Computed values

| Crystal | Symmetry | System | expt. | Functional | Remark | Result |
|---|---|---|---|---|---|---|
| SrGa2In2 | Imm2 | (010) surface, 4.9 Å film | - | PBE+D4 | - | calculated band-gap energy 0.00 eV |
| Cd4SeSTe2 | Pm | - | - | PBEsol | - | theoretical density 5.603 g/cm3; mean nearest-neighbor separation 2.628 Å; avg. distance from Se to its 4 NNs 2.675 Å; avg. distance from S to its 4 NNs 2.579 Å |
| H4NBr phase IV(110) slab | - | film 11.2 angstroms in thickness | - | PBE+D3 | - | electron affinity (EA) 1.50 eV |
| Hf2TiC3 | P-3m1 | neutral Hf vacancy, 24-atom cell, from the pure elements | - | PBE | - | E_f 9.08 eV |
| BN | Cmc21, orthorhombic | neutral B-on-N antisite defect, -3% biaxial (10-10) strain, 32-atom supercell, N-rich conditions | - | SCAN | doubtful: it includes the strain energy of another functional's geometry | E_f 11.17 eV |
| La4SO3Te2 | C222, orthorhombic | - | - | PBEsol | - | calculated band-gap energy 1.85 eV |
| RuZnB4(110) slab | Pmm2, orthorhombic | film 4.9 angstroms in thickness | - | PBE | - | WF 4.42 eV |
| GaNbC2 | P63mc, hexagonal | neutral Ga vacancy, 32-site supercell, all Δμ = 0 relative to the elemental phases | - | MACE-MPA-0 (machine-learned potential) | - | E_f 1.92 eV |
| Janus PtSSe | - | two-dimensional (2D) nanosheet, 1L | - | r2SCAN+rVV10 | doubtful | electron affinity (EA) 4.19 eV |
| MnPS3 | C2/m | - | - | rev-vdW-DF2 | not the ground state | atomic volume 20.0 Å^3/atom |
| ThSbTe | P4/nmm, tetragonal | - | - | r2SCAN+SOC | doubtful: it includes the strain energy of another functional's geometry | enthalpy of formation -1.21 eV per atom |
| alpha-quartz SiO2(0001) slab | - | film 9.1 angstroms in thickness | SiO2 (amorphous): electron affinity = 0.9 eV (300 K, approximate) | PBEsol | - | electron affinity (EA) 4.69 eV |
| alpha-Sr2VO4 | I4/mmm | (001) surface, 6.4 Å film | - | PBE | - | WF 1.84 eV |
| Ta2NbSi6 | C222, orthorhombic | - | - | PBE | without LO-TO splitting | highest phonon wavenumber at q = 0 (without LO–TO splitting) 397 cm-1 |
| AgBiSCl2 | Cmcm | - | - | PBE | - | enthalpy of formation -0.63 eV per atom |
| Ta5NbC2N | P1, triclinic | - | - | PBE | - | theoretical density 13.86 g/cm3; mean nearest-neighbor separation 2.175 Å; cell length a 4.945 Å; b 5.380 Å; lattice parameter c 5.384 Å; avg. distance from N to its 6 NNs 2.174 Å |
| TiPtSi | F-43m, cubic | - | - | PET-OMat-S (machine-learned potential) | - | atomic volume 17.1 Å^3/atom |
| CoPd3N | P4/mmm | - | - | PBE | - | calculated band-gap energy 0.00 eV |
| Cd5S2SeTe2 | R3m, rhombohedral | - | - | PBEsol | - | cell length a 4.343 Å; lattice parameter c 53.39 Å; theoretical density 5.487 g/cm3; mean nearest-neighbor separation 2.607 Å; shortest interatomic distance 2.516 Å |
| Mg3CdZn2O6 | P3m1, trigonal | Ni-on-Zn substitution (site 1 of 2), 1/6 substitution | - | PBE | - | cell length a 3.343 Å; lattice parameter c 16.06 Å; avg. dopant–NN distance (4 neighbors) 1.988 Å; per-atom volume change ΔV/V0 -0.184 % |
| Al3PN2(110) slab | Cmc21, orthorhombic | film 5.0 angstroms in thickness | - | PET-OMAD-S (machine-learned potential) | - | surface energy 1.28 J/m2 |
| Ti3CN2 | Cmmm, orthorhombic | - | - | PET-MAD-S 1.6 (machine-learned potential) | - | lowest zone-center optical phonon frequency (negative if imaginary) 198.3 cm-1 |
| Na2LiGaAs2 | Cmce, orthorhombic | - | volume = 20.82 Å³/atom (diffraction) | PBE | - | atomic volume 21.3 Å^3/atom |
| AlGa3Sb4 | P-43m, cubic | - | - | PBE | - | calculated energy gap between occupied and unoccupied states 0.044 eV |